DFT results

Calculations on a neutral Sc vacancy in Sc2ZrIr9 in P4/mmm (24-atom cell) with HSEsol yield a density of states within about 0.4 eV of the Fermi level of 0.608 states/eV per atom.
With MACE-MPA-0 (machine-learned potential), we obtain for Au2In3Sb2P3 in Cm, No. 8 a formation energy of 0.06 eV/atom.
With DFT (LDA), we obtain for Ca substituting for K (12-fold site) in K4Ru2OCl10 in I4/mmm (25% Ca) a calculated gap between filled and empty levels of 0.000 eV.
With DFT-PBEsol, we obtain for the (001) Zn2IrTi surface in P21/m, No. 11 (10.0-Å-thick slab) a surface energy of 1.48 J/m2.
Calculations on barium on the cesium site in CaCsHF2 in P4/mmm, No. 123 (1 of 8 replaced) with DFT (LDA) (remark: doubtful) yield a net spin moment of the cell of 0.000 μB and a largest spin moment on one atom of 0.000 μB.
Calculations on Cu4Ni2Y in I4/mmm, No. 139 with DFT-PBEsol yield a density of states within about 0.2 eV of the Fermi level of 0.511 states/eV per atom, a shear modulus (Hill average) of 53.81 GPa, a Young's modulus (Hill average) of 143.9 GPa, an elastic constant C11 of 202.8 GPa, an elastic constant C12 of 147.4 GPa and an elastic constant C13 of 88.32 GPa.
Calculations on a sheet of 2H-WS2 in P63/mmc (2 layers) with rev-vdW-DF2 yield a calculated band gap of 1.42 eV. Experiment gives WS2 (monolayer, P63/mmc) an optical gap of 1.96 eV (monolayer, 300 K, photoluminescence).
Calculations on Ag12In3Au in Fmm2 with DFT (r2SCAN) yield a formation energy of -0.05 eV/atom.
Calculations on the (010) ordered Mg0.5Cd0.5S surface in Cm, No. 8 (6.1-Å-thick slab) with hybrid DFT (HSE06) yield an electron affinity of 3.26 eV.
With DFT (r2SCAN), we obtain for platinum on the silver site in Ag2YLa in Fm-3m, No. 225 (1 of 16 replaced) a lattice constant a of 7.435 Å, a mean distance from the doped site to its 8 nearest neighbours of 3.107 Å and a change in volume per atom of -0.764 %.
With HSEsol, we obtain for the (110) Ge2SbTe4 surface in C2/m, No. 12 (11.6-Å-thick slab) a work function of 4.65 eV.
Calculations on the (110) InZnHf2 surface in P4/mmm, No. 123 (10.7-Å-thick slab) with hybrid DFT (HSE06) (remark: doubtful: it includes the strain energy of another functional's geometry) yield a surface energy of 1.55 J/m2.
With SCAN0, we obtain for RaAlSiH in P3m1 a median energy of the optical transitions of 4.263 eV.
With hybrid DFT (HSE06), we obtain for the (10-11) Al2CuAg2 surface in R-3m, No. 166 (7.4-Å-thick slab) a calculated band gap of 0.00 eV.
With hybrid DFT (HSE06), we obtain for the (110) Zn3Cu2Ta surface in P4/mmm, No. 123 (6.0-Å-thick slab) a calculated band gap of 0.00 eV.
With optB86b-vdW, we obtain for a neutral arsenic monovacancy (next to 2 Bi and 4 Sb) in BiSbAs2 in Pm, No. 6 (supercell size: 32 atoms) a density of states within about 0.4 eV of the Fermi level of 0.241 states/eV per atom.
Calculations on the (100) NbAgSe3 surface in Cmcm, No. 63 (3.5-Å-thick slab) with GAM yield a calculated smallest direct gap of 0.831 eV.
Calculations on platinum on the gold site in NiAuSb in F-43m, No. 216 (1 of 8 replaced) with DFT (r2SCAN) yield a substitution energy of -0.32 eV.
With PBEsol+DMFT, we obtain for a (100) film of PdNi4 (about 7 Å thick ({211} on the underlying cubic axes), with Pt for the outermost Ni) a largest lasting moment of a d shell in the paramagnet of 0.532 μB, a largest instantaneous moment of a d shell of 1.058 μB and a mass enhancement of the quasiparticles of 2.415.
Calculations on HfY5P6 in C2/m, No. 12 with MACE-MPA-0 (machine-learned potential) yield a lowest optical phonon at the zone centre (negative if imaginary) of 96.59 cm⁻¹.
Calculations on a (001) film of Li2CuSn2 (about 10 Å thick, with Ag for the outermost Li) with HISS (remark: doubtful) yield a density of states within about 0.2 eV of the Fermi level of 0.340 states/eV per atom.
With DFT-PBEsol, we obtain for the (100) Ga3Ti2 surface in P4/m, No. 83 (9.3-Å-thick slab) a surface energy of 1.77 J/m2.
With PBEsol+DMFT, we obtain for iridium on the iron site (8-fold site) in Fe5Si3 in P63/mcm, No. 193 (1 of 20 replaced) a largest lasting moment of a d shell in the paramagnet of 1.217 μB and a largest instantaneous moment of a d shell of 2.049 μB.
Calculations on the (010) surface of MnFe4 in Fmmm (7.8 Å film) with DFT-PBEsol (remark: doubtful) yield a magnetic moment of 1.77 μB/atom.